First-principles data

rhombohedral ordered InAs0.8Sb0.2 (R3m); r2SCANh; computed band gap 0.00 eV
Zr3TiC (Pm-3m); r²SCAN; crystal density 5.821 g/cm3; nearest-neighbor distance averaged over all atoms 2.472 Å; cell parameter a 4.565 Å; mean distance between the carbon site and the 6 closest atoms 2.283 Å
trigonal Ga3InS2Te2 (P3m1), strained +1.12% in shear between [1-100] and [11-20]; HSE12s; computed min. direct gap 0.600 eV
tetragonal O4Rb3Re (I-42m), fixed Cs3ReO4 cell; r²SCAN; nearest-neighbor distance averaged over all atoms 2.264 Å; mean distance between the rubidium site and the 4 closest atoms 2.995 Å
infinite-layer SrCuO2 (P4/mmm), +1.6% biaxial strain in the (001) plane; HSE06; volume per atom 13.5 Å^3/atom
orthorhombic ordered Ta1.5Nb2.5Pt (Amm2), strained +3.6% in shear between [010] and [100]; r²SCAN; frequency of the lowest Γ-point optical mode (negative values denote imaginary frequencies) 50.51 cm⁻¹
Sr2Au2PSb (Amm2); PET-OMAD-S (machine-learned potential); volume per atom 25.0 Å^3/atom
MoSi2-type AlAu2 (I4/mmm), +3% (110) biaxial strain; LDA; volume per atom 16.3 Å^3/atom
AuAg2In (I4/mmm); r2SCAN+D3(BJ)-ATM; computed band gap 0.00 eV
Ge3Si7 (Imm2); LDA; computed min. direct gap 0.295 eV
rhombohedral GePt2SiTi2 (R3m), -3% (0001) biaxial strain, out-of-plane dimension fixed; GGA-PBEsol (remark: without LO-TO splitting); highest phonon wavenumber at q = 0 (without LO–TO splitting) 353 cm⁻¹
tetragonal AsCu2PSi2Ta2 (P4mm); GGA-PBEsol; electronic density of states near the Fermi level (within about 0.2 eV) 0.370 states/eV per atom; Voigt–Reuss–Hill shear modulus 61.19 GPa; aggregate Young's modulus Y (VRH) 163.8 GPa; C11 295.4 GPa; C12 138.7 GPa; C13 116.7 GPa
Sr3Sc4O9 (R-3m); rigid-ion Morse (force field); volume per atom 14.2 Å^3/atom
cubic GaNbO4 (gallium niobate) (F-43m); MACE-MPA-0 (machine-learned potential); volume per atom 26.0 Å^3/atom; vs measured: GaNbO4 (C2): volume 12.59 Å³/atom (diffraction)
InB4N3P2 (Imm2); MS0; computed band gap 1.63 eV
tetragonal HfInTiZn (P4mm); GGA-PBEsol; electronic density of states near the Fermi level (within about 0.2 eV) 0.962 states/eV per atom; average band velocity magnitude at EF 2.622 10⁵ m/s; Voigt–Reuss–Hill shear modulus 52.22 GPa; aggregate Young's modulus Y (VRH) 135.8 GPa; C11 162.9 GPa; C12 84.85 GPa
rhombohedral Cd3Hg2S4Se (R3m); GGA-PBEsol; Voigt–Reuss–Hill shear modulus 16.16 GPa; aggregate Young's modulus Y (VRH) 44.39 GPa; C11 81.57 GPa; C12 50.59 GPa; C13 43.02 GPa; C33 90.99 GPa
tetragonal InLaTe (P4/nmm); HSE06; volume per atom 30.9 Å^3/atom
trigonal In3Sb2 (P-3m1); GGA-PBEsol; electronic density of states near the Fermi level (within about 0.2 eV) 0.343 states/eV per atom
trigonal PtS3TeZr (P3m1), +1% (0001) biaxial strain; r2SCAN+D3(BJ); strain perpendicular to the (0001) plane -0.924 %
tetragonal BaCaZn (P4/mmm); r2SCAN+SOC; ΔHf -0.12 eV atom⁻¹
Sr2Ru4Si3Ge (Amm2), at 10 GPa; LDA; electronic density of states near the Fermi level (within about 0.2 eV) 0.385 states/eV per atom
tetragonal HfSiTi (P4/nmm); LDA; computed band gap 0.00 eV
SrPbN2 (I-42d); mBEEF; volume per atom 18.8 Å^3/atom